First-principles data

CdTe (cadmium telluride), (001) plane strained biaxially by +1.5%; DFT-PBEsol; volume: 34.6 Å³/atom [measured: unstrained CdTe (F-43m): volume = 34.01 Å³/atom (diffraction)]
Al-In compound Al$_{3}$In [I4/mmm, no. 139]; PBE+D3(BJ); volume: 18.5 Å³/atom
B2 YRh [Pm-3m]; revPBE; volume: 20.6 Å³/atom [measured: volume = 19.77 Å³/atom (diffraction)]
Zr3Mo3C2N4 [P3m1]; optB86b-vdW; volume: 11.3 Å³/atom
Ca-Pb compound CaPb [P4/mmm, no. 123]; PET-OMat-S (machine-learned potential); volume: 30.2 Å³/atom
B2 AlRu; SevenNet-l3i5 (machine-learned potential); volume: 13.6 Å³/atom [measured: volume = 13.39 Å³/atom (diffraction)]
WTiO$_{4}$ (tungsten titanium oxide) [I$\bar{4}$m2, no. 119], (001) plane strained biaxially by +3%; rSCAN; volume: 11.5 Å³/atom
Zr-Ir compound Zr$_{2}$Ir [I4/mcm, no. 140]; PET-MAD-S 1.6 (machine-learned potential); volume: 20.3 Å³/atom
Ti-Cu-Al compound Ti$_{3}$Cu$_{2}$Al [Pmmn, no. 59], +1.6% uniaxial deformation along [010]; EAM (force field) (remark: doubtful: it relaxed to a cell whose proportions differ from the given one's by over 8%); volume: 15.7 Å³/atom
K5NaSe3 [P-62m]; PET-MAD-S 1.6 (machine-learned potential); volume: 35.5 Å³/atom
Gd-Pd-Cd compound Gd$_{5}$Pd$_{2}$Cd [I4/mcm, no. 140]; PBE+U; volume: 27.2 Å³/atom
cubic ZrO2 [Fm-3m], at 4 GPa; DFT-PBE; volume: 11.0 Å³/atom [measured: ZrO2 (Fm-3m) at ambient pressure: volume = 11.34 Å³/atom (diffraction)]
InGaSSe [R3m, no. 160]; r2SCAN+D3(BJ); volume: 25.4 Å³/atom
cubic SrRuO3 [Pm-3m], at 6 GPa; DFT-PBEsol (remark: not the ground state; doubtful); volume: 11.6 Å³/atom [measured: SrRuO3 (Pnma) at ambient pressure: volume = 12.08 Å³/atom (diffraction)]
ZnSnO2 [P4/nmm]; vdW-DF-cx; volume: 14.4 Å³/atom
Lu-Sc-Cd compound Lu$_{2}$ScCd$_{9}$ [P$\bar{3}$m1, no. 164]; DFT-PBE; volume: 23.1 Å³/atom